DFT results

Formula; Space group; Method; Atomic volume [A^3/atom]; experiment
C; Fd-3m; DFT-PBEsol; 5.6; volume 5.67 Å³/atom (323 K, diffraction)
Ga2AlNP2; Imm2; DFT-PBEsol; 16.6; -
Y2GeSiO7; Cm; DFT-PBE; 13.9; -
Gd8O8SeS3; P-3m1; SevenNet-l3i5 (machine-learned potential); 17.6; -
ScAlN2; R-3m; DFT-PBEsol; 9.8; -
Ti3AlN; Pm-3m; PET-OMat-S (machine-learned potential); 14.1; -
Hf4ZrTiN6; C2/m; PET-OMat-S (machine-learned potential); 11.5; -
CdO; F-43m; SevenNet-l3i5 (machine-learned potential); 17.1; CdO (Fm-3m): volume 12.94 Å³/atom (diffraction)
HfTi3S7O; Amm2; WC; 18.8; -
HfZrSn2S4Se4; C2/m; PBE+D3(BJ); 23.6; -
Ge3HfSi2N8; C2; DFT (LDA); 10.9; -
Pb3SSe2; Immm; DFT-PBE; 29.1; -
Ca6Ag6As5P; P-6; DFT-PBEsol; 20.4; -
Ca3Ag3SbPAs; P-6; PET-OMAD-S+D3(BJ) (machine-learned potential); 20.1; -
KSbS2; C2/c; DFT-PBEsol; 28.6; -
Hf3Zr3N6S2O; Cm; DFT-r2SCAN; 13.5; -
SrCu2Sb2; P4/nmm; DFT-PBEsol; 21.8; -
SnPbSeTe; P4/nmm; DFT-PBEsol; 29.7; -
ScGaO3; C2/m; MACE-MPA-0+D3(BJ) (machine-learned potential); 11.9; -
PtPdGe2; P21/m; DFT-PBEsol; 16.0; -
CdAg; P4/mmm; PET-OMat-S (machine-learned potential); 19.5; CdAg (Pm-3m): volume 18.46 Å³/atom (diffraction)
Pt3NiSi4; Pm; DFT-PBEsol; 14.1; -
BaSrTi2O6; R3m; SevenNet-l3i5 (machine-learned potential); 13.0; -
Cs2O; Pnnm; r2SCAN+D3(BJ)-ATM; 32.1; Cs2O (R-3m): volume 33.10 Å³/atom (diffraction)